{"compound": "HfAl₂F₈", "space_group": "#12", "system": "biaxial ε_∥ = -1%, (010) plane", "method": "GW (G0W0 from HSE06)", "calculated min. direct gap [eV]": 6.714}
{"compound": "NaCaSbCl6", "space_group": "P312", "method": "DD-RSH-CAM", "calculated min. direct gap [eV]": 5.351}
{"compound": "Hf2MoWO10", "space_group": "Pm", "system": "-0.5% biaxial strain in the (001) plane", "method": "DFT (PBEsol)", "calculated min. direct gap [eV]": 1.207}
{"compound": "HfSn₂SiO₈", "space_group": "#71", "method": "HSE06@PBE", "calculated min. direct gap [eV]": 3.966}
{"compound": "molybdite (molybdic oxide)", "experiment": "MoO3 (orthorhombic alpha-MoO3, Pnma): smallest direct gap = 3.2 eV (nanostructure, diffuse reflectance spectroscopy)", "method": "HSE06 hybrid DFT", "calculated min. direct gap [eV]": 3.979}
{"compound": "BaSrNH", "space_group": "#8", "system": "biaxial ε_∥ = +2%, (010) plane", "method": "DFT (PBEsol)", "calculated min. direct gap [eV]": 1.882}
{"compound": "In₆MoO₁₂", "space_group": "#148", "method": "DD-r2SCANH", "calculated min. direct gap [eV]": 4.062}
{"compound": "YAlPAs", "space_group": "Cm", "method": "r2SCAN meta-GGA", "calculated min. direct gap [eV]": 0.429}
{"compound": "LaFCl₂", "space_group": "#194", "system": "biaxial ε_∥ = -1.6%, (0001) plane", "method": "HSE06+D3", "remark": "doubtful: two programs disagree under rev-vdW-DF2", "calculated min. direct gap [eV]": 6.063}
{"compound": "ScSbSe₃", "system": "2D form, under an in-plane biaxial strain of +1.6%", "method": "LAK", "calculated min. direct gap [eV]": 1.626}
{"compound": "MgTa2S4", "space_group": "Imm2", "system": "at 4 GPa", "method": "r2SCAN meta-GGA", "calculated min. direct gap [eV]": 0.674}
{"compound": "trimagnesium dinitride", "space_group": "#194", "experiment": "Mg3N2 (anti-bixbyite, Ia-3): band gap = 2.8 eV", "method": "WC", "calculated min. direct gap [eV]": 1.353}
{"compound": "ordered Sc₀.₆₂₅Ga₀.₃₇₅N", "space_group": "#21", "method": "mBJ", "calculated min. direct gap [eV]": 2.103}
{"compound": "Bi3SbSe2Te4", "space_group": "Pm", "method": "r2SCAN50", "calculated min. direct gap [eV]": 2.186}
{"compound": "TaVP₂O₁₀", "space_group": "#99", "method": "N12", "calculated min. direct gap [eV]": 1.635}
{"compound": "Mg8SSe7", "space_group": "P3m1", "method": "HSE06 hybrid DFT", "calculated min. direct gap [eV]": 3.716, "hole eff. mass (directional harmonic avg.) [m₀]": 0.737}